DFT results

Crystal; Space group; Case; Method; Remark; Result; lab value
V2Mn5Co2Al3 (11-21) surface; P-3m1; -; r²SCAN; -; E_surf 2.19 J/m²; -
RaPb (010) surface; Cmcm; -; r²SCAN; -; E_surf 0.25 J/m²; -
CaF2-type PtGa2; -; -; r²SCAN; -; magnetization M 0.00 μ_B/atom; -
Si2C5; Pna21; -; r²SCAN; -; average volume per atom 16.3 Å³ per atom; -
GeW24O50; P3; temperature: 300, grain: 50; Boltzmann equation in PET-MAD, on a structure that the potential relaxed and DFT didn't; -; "average lattice thermal conductivity at room temperature from the Boltzmann transport equation with a machine-learned potential 14.21 W/m·K; MLIP-BTE lattice thermal conductivity κL in the best-conducting direction at room temperature 17.54 W/m·K; lowest principal lattice thermal conductivity (LTC) at room temperature from a phonon BTE calculation with a machine learning potential (MLP) 12.55 W/m·K; ratio of largest to smallest principal lattice thermal conductivity at room temperature from the phonon Boltzmann equation with a machine-learnt potential 1.40; directionally averaged lattice thermal conductivity κL of the isotopically pure crystal at room temperature from the phonon BTE with an ML potential 14.31 W/m·K; MLIP-BTE average phonon linewidth normalized by frequency at room temperature 0.60 %"; -
K2WO3(TeO3); P213; -; HSE; -; ΔHf -1.78 eV atom⁻¹; -
Ti6Be2BC6; R-3m; -; phonons alone in r2SCAN, at 300 K; -; r2SCAN electron mean free path at room temperature 15.6 nm; -
KZnGa2Si2AsSe2; P3m1; temperature: 300; Boltzmann equation in PET-MAD, on a structure that the potential relaxed and DFT didn't; -; "average lattice thermal conductivity at room temperature from the Boltzmann transport equation with a machine-learned potential 5.43 W/m·K; MLIP-BTE lattice thermal conductivity κL in the best-conducting direction at room temperature 7.27 W/m·K; lowest principal lattice thermal conductivity (LTC) at room temperature from a phonon BTE calculation with a machine learning potential (MLP) 1.76 W/m·K; ratio of largest to smallest principal lattice thermal conductivity at room temperature from the phonon Boltzmann equation with a machine-learnt potential 4.13; directionally averaged lattice thermal conductivity κL of the isotopically pure crystal at room temperature from the phonon BTE with an ML potential 5.67 W/m·K; MLIP-BTE average phonon linewidth normalized by frequency at room temperature 1.08 %"; -
NaW(O2)F5; Fmm2; -; r2SCAN+U+rVV10; -; ΔHf -2.40 eV atom⁻¹; -
Zn3Al2Si7Se4; P-4m2; temperature: 300, grain: 20; Boltzmann equation in PET-MAD, on a structure that the potential relaxed and DFT didn't; -; average lattice thermal conductivity at room temperature for a grain size of 20 nm (BTE, machine-learning potential) 3.98 W/m·K; -
GeWO4; C2/m; -; r²SCAN; -; bulk elastic modulus 278 GPa; -
Zr6ReOs2 (021) surface; Cmcm; -; r²SCAN; -; E_vac − EF 3.34 eV; -
Ag2PdO3 (201) surface; C2/m; -; r²SCAN; -; E_vac − E_VBM 5.03 eV; -
HgAl2SnAs4; I-42m; -; HSE; -; calculated bandgap 0.96 eV; -
LiYH4 (101) surface; I41/a; -; r²SCAN; perhaps lowered by a distortion; E_surf 0.62 J/m²; -
ordered Ga0.2Al0.8P; Cmc21; -; r2SCAN+rVV10; -; ΔHf -0.68 eV atom⁻¹; -
Ga7AlSb4As4; P-42m; (103) surface; r2SCAN+rVV10; -; E_surf 0.85 J/m²; -
Bi2GeO5; Cmc21; -; HSE; -; "calculated direct band gap 3.87 eV; crystal density 7.96 g/cc; energy relative to competing phases 20 meV per atom"; Bi2GeO5 (orthorhombic, Cmc21): optical gap = 3.35 eV (powder, nanostructure, from absorption edge near 370 nm, nanosheet microflowers, UV-vis diffuse reflectance)
Ba2SiO4; P213; -; r2SCAN0; without LO-TO splitting; ω_max(Γ) 986 cm^-1; Ba2SiO4 (Pnma): highest zone-centre phonon = 910 cm⁻¹ (powder, Raman)
PaC; Fm-3m; -; r2SCAN+rVV10; -; "bandwidth of hyperbolic dispersion 0.00 eV; CIELAB chroma 1; CIELAB lightness 67; a* value 1; CIE 1976 colour parameter b* 1; minimum plasma frequency over polarization directions 5.76 eV"; -
BaYMnH6; F-43m; -; HSEsol; -; static εr 55.3; -
CrTaO4; P2/c; -; PBEsol+U; -; "optical dielectric constant 6.09; lowest optical phonon frequency at Γ 113 cm^-1; highest Γ-point phonon frequency including LO–TO splitting 805 cm^-1; static birefringence Δn(0) 1.23; lowest polar transverse optical phonon frequency ωTO 186 cm^-1"; -
NaNi3O6; C2/m; -; r2SCAN+U; -; average volume per atom 11.5 Å³ per atom; -
Li4O(O2); P-6m2; -; r²SCAN; without LO-TO splitting; ω_max(Γ) 757 cm^-1; -
Ta4ReC4; I4/m; -; r²SCAN; -; magnetization M 0.00 μ_B/atom; -
ZnSiO3; R3c; -; r²SCAN; -; average volume per atom 8.4 Å³ per atom; ZnSiO3 (C2/c): volume = 11.05 Å³/atom (diffraction)
coesite (SiO2); C2/c; -; GGA-PBEsol; -; bulk elastic modulus 93 GPa; bulk modulus = 96 GPa (coesite, single crystal, isothermal, static compression)
CuSi2O5; Pnnm; -; r²SCAN; -; "crystal density 3.06 g/cc; energy relative to competing phases 49 meV per atom; crystal binding energy relative to isolated atoms 5.84 eV atom⁻¹"; -
HfMo2N4; Pnnm; -; r²SCAN; -; average volume per atom 11.2 Å³ per atom; -
PbPtSe3; Pnma; temperature: 600, bands: hse06, carriers: electrons, doping: 19; AMSET without the carriers' screening of phonons (r2SCAN's bands fitted to HSE06's, with spin-orbit coupling); -; "μn at 600 K from AMSET 41 cm² V⁻¹ s⁻¹; second-best-axis μn at 600 K computed with AMSET 31 cm² V⁻¹ s⁻¹; fraction of electron scattering due to polar phonons in the pure crystal at 600 K 96 %; intrinsic electron–polar-phonon scattering rate at 600 K 90.5 per ps; μn from AMSET at 600 K and 10¹⁹ electrons/cm³ 39 cm² V⁻¹ s⁻¹; AMSET n-type conductivity at 600 K for n = 10¹⁹ cm⁻³ 64 S/cm"; -
InSn2Sb; I-42d; -; r2SCAN+rVV10; -; bulk elastic modulus 42 GPa; -
Ba5Hf2W2O15; P-3m1; -; HSE; -; calculated bandgap 4.64 eV; -